Computed values

Q: What does r²SCAN give for Ni1 Pt15 Se16 in Fmmm, #69?
A: The formation energy per atom is -0.37 eV atom⁻¹.

Q: What does r²SCAN give for As4 Li7 V1 in C2/c, #15?
A: The formation energy per atom is -0.77 eV atom⁻¹.

Task: estimate the HSE06 result for Ba16 Cu32 O31 S1 in Imm2, #44.
Answer: calculated band gap with SOC 2.56 eV, ρ 5.82 g/cm³ and ΔE vs. competing phases 28 meV atom⁻¹

Task: estimate the r²SCAN result for the (20$\bar{1}$) As4 Mg3 Pd7 surface in C2/m, #12.
Answer: specific surface energy 0.85 J m-2

Q: What does r2SCAN+rVV10 give for Au2 Bi1 Sr2 in P4/mbm, #127?
A: The net magnetic moment μ is 0.00 μB/atom.

Task: estimate the HSE06+D3 result for Pb2 S1 Sb2 Te4 in P$\bar{3}$m1, #164.
Answer: calculated direct band gap 0.40 eV, calculated band gap with SOC 0.21 eV, ρ 7.47 g/cm³ and ΔE vs. competing phases 15 meV atom⁻¹

Task: estimate the r2SCAN+rVV10 result for monazite-type SrSeO$_4$.
Answer: volume per atom 14.3 Å3/atom
As measured, it has a volume of 14.52 Å³/atom (diffraction).

Task: estimate the r²SCAN result for the (010) N2 Pb3 Sr7 surface in Cmmm, #65.
Answer: specific surface energy 0.64 J m-2

Q: What does r2SCAN+rVV10 give for K3BiO4 in P-1?
A: The bulk modulus K is 40 GPa.

Q: What does evGW0 give for PbTiO4 in I41md?
A: The calculated bandgap energy is 2.59 eV.

Q: What does HSE06 give for In11 Mo12 O48 V1 in Cmmm, #65?
A: The calculated bandgap energy is 1.94 eV.

Q: What does r²SCAN give for the (101) surface of L10 FePd in P4/mmm?
A: The E$_{ad}$ (intact N$_2$, r2SCAN) is -0.21 eV.

Task: estimate the r²SCAN result for the (100) surface of HgAu2SiSe2S2 in C2 (remark: on (100), next to Au).
Answer: energy barrier for dissociating gaseous H$_2$ on the surface (r²SCAN) 0.947 eV, adsorption energy ΔE$_{ads}$ of H$_2$ dissociated into neighboring fragments, calculated with r2SCAN 0.69 eV and r2SCAN TS energy for H$_2$ dissociation relative to the gas-phase molecule and clean surface 0.95 eV

Q: What does r²SCAN give for Hf1 Si1 W1 in Pnma, #62?
A: The volume per atom is 16.4 Å3/atom.

Task: estimate the r2SCAN+rVV10 result for alpha-Be$_3$N$_2$.
Answer: net magnetic moment μ 0.00 μB/atom

Q: What does r²SCAN give for Cu1 Hf1 In1 Pd1 in F$\bar{4}$3m, #216?
A: The formation energy per atom is -0.48 eV atom⁻¹.

Task: estimate the r²SCAN result for TiPd5Si in P4/mmm.
Answer: volume per atom 14.9 Å3/atom

Q: What does r²SCAN give for Bi2 Ca1 Mg2 in P$\bar{3}$m1, #164?
A: The ρ is 5.58 g/cm³, the ΔE vs. competing phases is -92 meV atom⁻¹ and the cohesive energy of the solid is 2.72 eV atom⁻¹.
When Bi2 Ca1 Mg2 (P-3m1) is measured, the density is 5.8 g/cm³ (Al2CaSi2 type, direct density measurement).

Task: estimate the r²SCAN result for In5 La1 Rh1 in P4/mmm, #123.
Answer: bulk modulus K 73 GPa

Q: What does r²SCAN give for the (11$\bar{2}$1) Al2 B6 Sc1 surface in P6/mmm, #191?
A: The workfunction is 4.09 eV.

Q: What does LDA give for rock-salt HfN in Fm-3m?
A: The G-modulus is 176 GPa and the Young's modulus is 443 GPa.
When HfN (Fm-3m) is measured, the shear modulus is 141 GPa (isotropic average) and the Young's modulus is 420 GPa (ceramic, 298 K, 5% porosity).

Task: estimate the r²SCAN result for B in an interstitial position (B$_{\mathrm{i}}$) in Ge1 Ir1 in Pnma, #62.
Answer: change in total magnetic moment of the cell on adding one B atom 0.00 μB

Q: What does r²SCAN give for CaGeO$_3$ perovskite in Pnma, #62?
A: The volume per atom is 10.4 Å3/atom.
Measurements on CaGeO3 (Pnma) find a volume of 10.32 Å³/atom (diffraction).

Task: estimate the HSE06 result for La16 Mo7 O48 Te1 in Cm, #8.
Answer: formation energy per atom -2.87 eV atom⁻¹